Computed values

compound & symmetry & system & experimental value & functional & result \\
\hline
YAuRu$_2$O$_6$ & Aea2, orthorhombic & - & - & r²SCAN & crystallographic density D$_x$ 7.70 g/cm^3; energy relative to competing phases 115 meV/atom; cohesive energy (E$_{coh}$) 5.34 eV per atom; DOS(E$_F$) 0.16 per eV per atom \\
Ti$_4$V$_4$N$_7$(110) surface & I4/mmm, tetragonal & - & - & r²SCAN & surface energy γ 1.6 J/m^2 \\
Fe$_3$Cu$_5$ & C2/m, monoclinic & - & - & r²SCAN & highest magnetic moment on any atom 2.84 μ_B; modulus of the electron spin polarization P(E$_F$) 35 % \\
MgVCrCuZnSn & C2/m, monoclinic & - & - & r²SCAN & crystallographic density D$_x$ 6.48 g/cm^3; energy relative to competing phases 94 meV/atom; cohesive energy (E$_{coh}$) 3.14 eV per atom; DOS(E$_F$) 0.34 per eV per atom \\
Mn2Ni & Pnma & (001) surface & - & r²SCAN & work function φ 3.6 eV \\
InMo$_2$O$_6$ & C2/m, monoclinic & - & - & the learned potential PET-MAD, at its own relaxed structure and not DFT's & MLIP-relaxed volume 11.66 A^3/atom; MLFF-predicted E$_{form}$ after MLFF relaxation -2.045 eV per atom; ML-potential decomposition energy (negative if stable, all structures relaxed with the same potential) -6 meV/atom \\
CsBeVS$_3$ & Pnma, orthorhombic & - & - & r²SCAN & atomic volume 22 A^3/atom \\
La$_8$CoFe$_3$Ti$_4$Si$_4$N$_{12}$ & P$\bar{4}$2m, tetragonal & - & - & r²SCAN & crystallographic density D$_x$ 6.00 g/cm^3; cohesive energy (E$_{coh}$) 5.88 eV per atom; DOS(E$_F$) 0.135 per eV per atom \\
InTaO2 & Pm & - & - & r²SCAN & enthalpy of formation -2.1 eV per atom \\
FeTe$_2$ & Pnma, orthorhombic & - & FeTe2 (Pnnm): volume 21.44 Å³/atom (diffraction) & r2SCAN+rVV10 & atomic volume 21 A^3/atom \\
Ir$_2$B & P2$_1$/m, monoclinic & - & - & r²SCAN & atomic volume 12 A^3/atom \\
Ti3CrC & P-4m2 & - & - & r²SCAN & atomic volume 14 A^3/atom \\
SrAuGaSe3 & P4cc & - & - & r²SCAN & crystallographic density D$_x$ 6.41 g/cm^3; cohesive energy (E$_{coh}$) 3.71 eV per atom \\
Y$_3$MnO$_6$ & C2/m, monoclinic & - & - & r2SCAN+U & theoretical minimum direct band gap 2.66 eV \\
LiFe$_3$Ni$_3$SiP$_3$ & Amm2, orthorhombic & - & - & r²SCAN & atomic volume 12 A^3/atom \\
CaMnSeO4 & P4/mmm & - & - & r2SCAN+U & enthalpy of formation -1.7 eV per atom \\